Computed values

Ga2InP3 in P3m1, (0001) biaxial strain, ε = -2.25%; GW (G0W0@PBE); theoretical E_g: 1.7 eV
TiSiO4 in F-43m, at 2 GPa; PBE0; theoretical E_g: 6.6 eV
CdZnSSe in Cm, (010) biaxial strain, ε = -3%; HSE06@PBE; theoretical E_g: 2.1 eV; vs measured: Cd0.5Zn0.5S0.5Se0.5 (wurtzite, P63mc): band gap 2.45 eV (film, 300 K, optical transmission)
Nb2O5 in I4/mmm, at 1.5 GPa; DFT-LDA; theoretical E_g: 0.8 eV; vs measured: Nb2O5 (U3O8 type) at ambient pressure: band gap 3.3 eV
ZrNbO4 in C2/m; DFT-LDA; theoretical E_g: 0.0 eV
Zr2O3S in Pmm2; DFT (PBE); theoretical E_g: 1.8 eV
3C-SiC in F-43m; HSE06+D3(BJ); theoretical E_g: 2.3 eV; vs measured: band gap 2.36 eV (3C, approximate)
TaNbRu6 in P4/mmm, (100) biaxial strain, ε = +1.5%; WC; theoretical E_g: 0.0 eV
Al3GaO6 in R3; HSE06@PBE; theoretical E_g: 6.4 eV; vs measured: Al3GaO6 (alloy, R-3c): band gap 7.88 eV (film, XPS energy-loss onset)
ScInN2 in R-3m, -0.75% uniaxial strain along [0001]; DFT-LDA; theoretical E_g: 1.9 eV
alpha-quartz SiO2 in P3121, (0001) biaxial strain, ε = -1%; DFT (PBE); theoretical E_g: 5.9 eV; vs measured: unstrained SiO2 (quartz, P3121): band gap 9.0 eV (approximate)
Ca3WO6 in R-3, (0001) biaxial strain, ε = +2%; DFT-LDA; theoretical E_g: 3.2 eV; vs measured: unstrained Ca3WO6 (P21/c): band gap 3.6 eV (powder, diffuse reflectance)
GeTi3O8 in P-4m2; GW (G0W0@PBEsol); theoretical E_g: 3.8 eV
AsI3 in R-3; r2SCAN meta-GGA; theoretical E_g: 2.4 eV; vs measured: band gap 2.54 eV (single crystal, linear extrapolation to 0 K)
Co3NiGe4 in R3, +1.6% biaxial strain in (0001), no Poisson relaxation; DFT-LDA; theoretical E_g: 0.0 eV
Mg2GeSiN4 in Pc, +1.2% axial strain in the [100] direction; DFT (PBEsol); theoretical E_g: 3.4 eV